Computed values

palladium diselenide (PdSe2) [No. 205], (001) slab, film thickness 12.4 Å / DFT (PBEsol) / calculated band gap Eg 0.00 eV [observed: bulk PdSe2 (layered pentagonal, Pbca): band gap 0.5 eV (optical transmission and reflection)]